Calculations on half-Heusler TiCoSb (space group F-43m) with GGA-PBE yield a speed of sound for longitudinal waves of 5.72 km s⁻¹, a transverse sound speed c_T of 3.20 km s⁻¹ and a θ_D of 411 K. In the lab, TiCoSb (F-43m) shows a longitudinal speed of sound of 5.699 km/s, a transverse speed of sound of 3.23 km/s (half-Heusler, ceramic) and a Debye temperature of 416 K (polycrystal, from elastic constants, from speeds of sound).

Calculations on orthorhombic GeS (space group Pnma, No. 62) (r2SCAN+rVV10 optimized structure) with r²SCANh yield a computed VBM–CBM gap of 1.77 eV. In the lab, it shows a band gap of 1.59 eV (single crystal, room-temperature absorption).

With r²SCAN+rVV10, we obtain for AuTeI (space group P2_1/c, No. 14) a V/N of 32.8 Å^3/atom. When it is measured, the volume is 32.36 Å³/atom (diffraction).

Calculations on B1 ZrN with rVV10 yield a shear modulus of a randomly oriented polycrystal of 140 GPa, a polycrystalline Young's modulus E of 353 GPa, a Poisson coefficient ν in the isotropic approximation of 0.257, a C11 of 506 GPa, a C12 of 110 GPa and a C13 of 110 GPa. Experimentally, it has a shear modulus of 159 GPa (NaCl type), a Young's modulus of 510 GPa (fcc), a Poisson's ratio of 0.25, a C11 of 471 GPa (295 K, neutron scattering) and a C12 of 88 GPa (295 K, neutron scattering).

Calculations on hcp Tb (space group P63/mmc) with vdW-DF2 (remark: 4f moments left out) yield a spin moment at the Tb site of 0.00 μ_B. As measured, it has an ordered moment of 9.5 μB (hcp, for Tb, neutron diffraction).

With HSE06+D3, we obtain for Li3NiCoMnO6 (space group C2, No. 5) a spin moment at the Ni site of 1.67 μ_B and a spin moment at the Mn site of 2.62 μ_B.

With GGA-PBE, we obtain for InBr (space group Cmcm, No. 63) a computed smallest direct band-gap energy E_g,dir of 1.45 eV. Measurements on it find a smallest direct gap of 2.33 eV (2 K, polarised reflection).

With r²SCAN0, we obtain for Cu3N (space group Pm-3m, No. 221) a highest Γ-point phonon frequency including LO-TO splitting of 699 cm-1 and a zone-center LO phonon frequency of 700 cm-1.

Calculations on θ-CuAl2 with BEEF-vdW yield a bulk modulus K of 97 GPa. Measurements on it find a bulk modulus of 117 GPa (powder, equation of state fit).

With AM05, we obtain for TiAl3-type TaPd3 a V/N of 14.9 Å^3/atom. In experiments on it, the volume is 15.01 Å³/atom (diffraction).

Calculations on P2Se5 (space group P2_1/c, No. 14) with revTPSS yield a V/N of 28.2 Å^3/atom. Experimentally, it has a volume of 26.97 Å³/atom (295 K, diffraction).

Calculations on Hg7InS6Cl5 (space group P-1) with r²SCAN, corrected for spin-orbit coupling yield a computed VBM–CBM gap of 1.89 eV. Experimentally, Hg7InS6Cl5 (triclinic) has a band gap of 2.54 eV.

Calculations on skutterudite LaOs4Sb12 with GGA-PBEsol yield a V/N of 23.7 Å^3/atom.

Calculations on tolbachite (CuCl2) with HSE06+D3 yield a cell length a of 6.798 Å, a lattice constant b of 3.289 Å, a unit-cell edge length c of 6.514 Å and a lattice parameter β of 119.43 °. In experiments on CuCl2 (C2/m), a = 6.904, b = 3.3, c = 6.824 Å (298 K, powder X-ray diffraction, on the paper's own axes).

With RPBE, we obtain for alpha-Cd3As2 (space group I4_1/acd, No. 142) a heat of formation of -0.11 eV/atom. Experimentally, it has a formation enthalpy of -39 kJ/mol (298 K, thermochemical tables).

With optB88-vdW, we obtain for monoclinic Ga2S3 (space group Cc) a computed smallest direct band-gap energy E_g,dir of 1.58 eV. Measurements on it find a band gap of 3.2 eV.